Calculated properties

| crystal | symmetry | system | theory | remark | result | measured |
|---|---|---|---|---|---|---|
| TiFe2Rh | - | (110) film, about 8 Å thick, with Os for the outermost Fe | DFT (LDA) | - | near-Fermi-level density of states (DOS, window half-width ≈ 0.2 eV) 1.032 states/eV per atom; near-EF spin polarization -9.50 %; largest single-site spin moment (m_max) 2.484 μB | - |
| chalcopyrite CuInS₂ | - | P_In defect, 1 in every 8 substituted | HSEsol | - | theoretical largest Eg near the Fermi energy 0.998 eV; theoretical HOMO-LUMO gap 0.998 eV | undoped CuInS2 (chalcopyrite, I-42d): band gap = 1.53 eV (single crystal, 300 K, spectroscopic ellipsometry) |
| Y₂RuNi | P4/mmm, No. 123 | - | SevenNet-0 (machine-learned potential) | - | modulus of rigidity (Hill average) 24.86 GPa; Hill Young's modulus EH 69.19 GPa; C11 164.2 GPa; C12 86.91 GPa; C13 81.10 GPa; C33 136.2 GPa | - |
| WMoSSe3 | P21/m | - | HISS | - | theoretical band gap 1.56 eV | - |
| PbSnSTe | Cm | - | DFT-HSE06 | - | theoretical Eg (direct) 0.825 eV | - |
| SrAu₂P (100) | I4̄m2, No. 119 | 4.3 Å slab | DFT-PBEsol | - | surface energy σ 0.83 J m⁻² | - |
| AuSn₃Sb₂ | I4/mmm, No. 139 | - | DFT-r2SCAN | - | near-Fermi-level density of states (DOS, window half-width ≈ 0.4 eV) 0.427 states/eV per atom | - |
| Ag2V3S6Se | P31m | - | PBEsol+DMFT | - | maximum PM-phase persistent d-shell moment 0.355 μB; max. d-shell μ_inst 1.832 μB | - |
| Sr2ScZrO6 | P21/c | - | DFT-HSE06 | - | near-Fermi-level density of states (DOS, window half-width ≈ 0.4 eV) 0.685 states/eV per atom | - |
| ordered Ga₀.₅Al₀.₅P | P2₁/m, No. 11 | neutral Ga_Al defect, 32-atom supercell, elemental reference states | DFT-r2SCAN | - | defect formation energy 0.14 eV | - |
| ordered Ga₀.₆₂₅Al₀.₃₇₅As | R3m, No. 160 | Be_Al defect (site 2 of 3), 1 in every 9 substituted | PET-OMat-S (machine-learned potential) | - | ΔE_sub 0.83 eV | - |
| LaAgAsF | - | film with its surfaces parallel to the (100) planes, thickness ≈ 8 Å, indices referred to the ordered cell, Br substituted for the outermost F | DFT-PBEsol | - | mean nearest-neighbor separation 2.565 Å; vertical distance between the top and bottom atoms 8.695 Å; nearest-neighbor distance between a substituted site and the rest of the film 3.005 Å | - |
| NbCrMo₄ | P2/m, No. 10 | - | DFT-r2SCAN | - | elastic-constant Debye temperature TD 454.1 K | - |
| MgNiO₃ (0001) | R3̄, No. 148 | 13.5 Å slab | HISS | - | electron affinity (EA) 5.47 eV | - |
| Nb3PdS6 | R-3 | (11-20) surface, 8.7 Å film | DFT-r2SCAN | - | near-Fermi-level density of states (DOS, window half-width ≈ 0.2 eV) 0.387 states/eV per atom | - |
| Sc2SbS | R3m | neutral Sc vacancy (site 2 of 2), 28-atom cell, from the pure elements | SevenNet-l3i5 (machine-learned potential) | - | defect formation energy 2.28 eV | - |
| Cd₅HgSe₆ | P31m, No. 157 | - | DFT-PBEsol | - | atomic volume 28.4 Å³ per atom | - |
| Hf2TaS4Se2 | P3m1 | neutral Se-on-Ta antisite, 36-atom cell | optB88-vdW | - | near-Fermi-level density of states (DOS, window half-width ≈ 0.4 eV) 0.231 states/eV per atom | - |
| Rb₂ZrCl₄Br₂ (010) | C2/m, No. 12 | 14.5 Å slab | PET-OMAD-S+D3(BJ) (machine-learned potential) | doubtful | surface energy σ 0.24 J m⁻² | - |
| MgSnFeF6 | C2 | neutral F vacancy (site 1 of 3), 27-atom cell, from the pure elements | DFT-r2SCAN | - | defect formation energy 5.22 eV | - |
| ordered Sn₀.₂Ge₀.₈ | C2/m, No. 12 | Al_Sn defect, 1 in every 6 substituted | DFT (LDA) | doubtful: it includes the strain energy of another functional's geometry | ΔE_sub -0.31 eV | - |
| Ti2CrAg | P4/mmm | Fe substituting for Cr, 25% Fe | MS2 | - | near-Fermi-level density of states (DOS, window half-width ≈ 0.4 eV) 0.864 states/eV per atom | - |
| FePt₄Pd₄ (100) | I4/mmm, No. 139 | 8.2 Å slab | vdW-DF-cx | - | net spin moment 0.62 μ_B/atom | - |
| Y₃NiSn₅ | P31m, No. 157 | - | DFT-r2SCAN | - | length of lattice vector a 7.746 Å; lattice constant c 4.229 Å | - |